Simulation summary

compound & symmetry & system & functional & result & experiment \\
\hline
hcp Cu & P63/mmc & - & PBEsol & cell volume per atom 11.3 Å³ per atom & Cu (Fm-3m): volume = 11.79 Å³/atom (293 K, diffraction) \\
AsBaClMn & Cm, #8 & (001) plane strained biaxially by +2.4% & rev-vdW-DF2 & length of lattice vector a 7.629 Å; lattice parameter b 4.504 Å; cell length c 6.907 Å; density ρ 4.235 g/cm3; mean nearest-neighbour distance 2.667 Å; shortest As–neighbor distance in the first coordination shell 2.600 Å & - \\